r2SCAN gives NbO-type MoN an avg. Bader vol. (Mo) of 12.2 Å³ and an avg. Bader vol. (N) of 10.7 Å³. r²SCAN+rVV10 predicts that NaLiNbCl6 (P-31c) has a principal EFG component Vzz at the Na site of -0.21 ×10²¹ V/m², a Na-site field-gradient asymmetry parameter of 0.51, an unsigned quadrupole coupling constant (QCC) of Na of 0.528 MHz, a highest pure quadrupole resonance frequency of sodium of 0.276 MHz, a principal EFG component Vzz at the Li site of -0.016 ×10²¹ V/m² and a Li-site field-gradient asymmetry parameter of 0.96. r²SCAN+rVV10 shifted to the HSE06 gap gives TlLuGeS3 (P21/m) a refractive index extrapolated to infinite wavelength of 2.78, an ε∞ of 7.71, an optical constant n at 589 nm of 3.15, a Δn(λ → ∞) of 0.281, a birefringence (λ = 589 nm) of 0.686 and an absorption threshold for vertical transitions at α = 1 μm⁻¹ of 1.88 eV. r2SCAN gives ZrGeAs (P4/nmm) a ρλ along the worst axis of 60.1 ×10⁻¹⁶ Ω m². r2SCAN gives CoSn6Sb (C2/m) a cobalt 3d density of states at the Fermi energy per eV per cobalt atom of 0.47, a tin 5s density of states at the Fermi energy per eV per tin atom of 0.040, a tin 5p density of states at the Fermi energy per eV per tin atom of 0.31, an antimony 5s density of states at the Fermi energy per eV per antimony atom of 0.049 and an antimony 5p density of states at the Fermi energy per eV per antimony atom of 0.13. r²SCAN+U gives usovite-type Ba2CaCoFe2F14 a ⟨q_Bader⟩(Ba) of 1.77 e, a ⟨q_Bader⟩(Ca) of 1.70 e, a ⟨q_Bader⟩(Co) of 1.56 e, a ⟨q_Bader⟩(Fe) of 2.12 e and a ⟨q_Bader⟩(F) of -0.79 e. When CaMnO3 (Pnma) is measured, the band gap is 1.55 eV (onset of optical conductivity). r²SCAN+U predicts that CaMnO3 (I4/mmm) has a calculated minimum direct band gap of 1.14 eV. r²SCAN+rVV10 predicts that NaGdTe2 (R-3m) has an occupied Te 5p band centre relative to the VBM of -1.71 eV. r2SCAN gives Ti5NiZn4 (P4/mmm) a real part of the dielectric function at 633 nm of 1.3 and an imaginary permittivity ε″ at 633 nm of 17. r2SCAN predicts that ScPtZn3 (P21/m) has a Sc 3d orbital occupancy per atom of 2.1, an occupied Sc 3d band centre relative to EF of -2.28 eV, a Pt 5d orbital occupancy per atom of 9.2, an occupied Pt 5d band centre relative to EF of -3.69 eV, a Zn 3d orbital occupancy per atom of 10 and an occupied Zn 3d band centre relative to EF of -7.79 eV. r2SCAN predicts that LaIr4Sn6 (I-42m) (remark: metallic, and in good metals electrons carry most of the heat) has a K/μ of 2.20, a longitudinal acoustic velocity of 4.37 km/s, a vt of 2.33 km/s, an average acoustic velocity of 2.60 km/s, a T_Debye of 277 K and an amorphous limit of the lattice thermal conductivity of 0.64 W/m·K. r2SCAN gives K2UTeO7 (P21/c) a K 3p orbital occupancy per atom of 6.0, an occupied K 3p band centre relative to the VBM of -11.61 eV, a U 6d orbital occupancy per atom of 1.7, an occupied U 6d band centre relative to the VBM of -3.36 eV, a U 5f orbital occupancy per atom of 2.5 and an occupied U 5f band centre relative to the VBM of -1.93 eV. r²SCAN+rVV10 predicts that TlH2Br3 (C2/c) has an average electron effective mass of 0.72 m_0. r2SCAN gives Y2Pt4Al3 (Cmce) a reflectivity for light of wavelength 450 nm of 44 %, a reflectivity for light of wavelength 550 nm of 51 %, a reflectivity for light of wavelength 633 nm of 54 % and a reflectivity for light of wavelength 650 nm of 54 %. r²SCAN shifted to the HSE06 gap predicts that La2AgS4 (P21/c) has a refractive index extrapolated to infinite wavelength of 2.63, an ε∞ of 6.93, an optical constant n at 589 nm of 2.83, a Δn(λ → ∞) of 0.055, a birefringence (λ = 589 nm) of 0.056 and an Abbe number (νd) of 9.6. r2SCAN predicts that Sc3RhIn3Ge2 (P-62m) has a ρλ along the worst axis of 32.4 ×10⁻¹⁶ Ω m². r²SCAN+rVV10 predicts that CsYMgSe3 (Cmcm) has a volume per atom of 30.9 Å3/atom. r2SCAN gives MgNi14Cu (Amm2) an unsigned quadrupole coupling constant (QCC) of Cu of 20.0 MHz and a highest pure quadrupole resonance frequency of copper of 10.1 MHz. r2SCAN predicts that CsK2ZnH5 (I4/mcm) has a nearest-neighbour Zn–H distance of 1.66 Å, a nearest-neighbour K–H distance of 2.83 Å and a nearest-neighbour Cs–H distance of 2.91 Å. r2SCAN predicts that Am2O2I (C2/m) has a ⟨q_Bader⟩(Am) of 1.73 e, a ⟨q_Bader⟩(O) of -1.35 e and a ⟨q_Bader⟩(I) of -0.77 e. r²SCAN+U predicts that ZnMnRuO6 (P42nm) has a nearest-neighbour Mn–O distance of 1.87 Å, a nearest-neighbour Ru–O distance of 1.89 Å and a nearest-neighbour Zn–O distance of 2.00 Å. r2SCAN gives Ta3W4 (I4/mmm) an imaginary part of the dielectric constant due to interband transitions at 0.5 eV of 20, an imaginary part of the dielectric constant due to interband transitions at 0.75 eV of 27, an imaginary part of the dielectric constant due to interband transitions at 1 eV of 38, an imaginary part of the dielectric constant due to interband transitions at 1.25 eV of 29, an imaginary part of the dielectric constant due to interband transitions at 1.5 eV of 26 and an imaginary part of the dielectric constant due to interband transitions at 2 eV of 21. r²SCAN+rVV10 gives Tl3Cr2PaSe6 (C2/m) an enthalpy of formation of -0.88 eV/atom. r2SCAN gives La3AgSn (C2/m) a spontaneous magnetization of 0.058 T and a spin polarization of the density of states at the Fermi level of 20 %. r²SCAN+rVV10 gives FrAuNpTe3 (Cmcm) a principal EFG component Vzz at the Fr site of 11.3 ×10²¹ V/m² and a Fr-site field-gradient asymmetry parameter of 0.38. r2SCAN predicts that Sc2Co3Al (P63/mmc) has a principal EFG component Vzz at the Sc site of -0.19 ×10²¹ V/m², a Sc-site field-gradient asymmetry parameter of 0.00, an unsigned quadrupole coupling constant (QCC) of Sc of 1.00 MHz, a highest pure quadrupole resonance frequency of scandium of 0.214 MHz, a principal EFG component Vzz at the Co site of -0.92 ×10²¹ V/m² and a Co-site field-gradient asymmetry parameter of 0.02. r2SCAN gives Ti3Ru2Sn3 (P-62m) an enthalpy of formation of -0.41 eV/atom. r2SCAN gives Ga2Ge2O7 (P21/c) a ⟨q_Bader⟩(Ga) of 2.03 e, a ⟨q_Bader⟩(Ge) of 2.55 e and a ⟨q_Bader⟩(O) of -1.31 e. r²SCAN+rVV10 predicts that C30H46 (P-1) has a nearest-neighbour C–H distance of 1.08 Å and a shortest C–C distance of 1.39 Å. HSE06 gives Mg2AgN (Cmcm) a calculated band gap Eg of 0.00 eV. HSE06 predicts that Tl2ZrBr2Cl4 (C2/m) has a calculated minimum direct band gap of 4.11 eV, a calculated band gap including spin-orbit coupling of 3.87 eV and a calculated direct band gap with SOC of 4.06 eV. r²SCAN+rVV10 gives AuScTe2 (Amm2) a real part of the dielectric function at 633 nm of 7.0 and an imaginary permittivity ε″ at 633 nm of 14.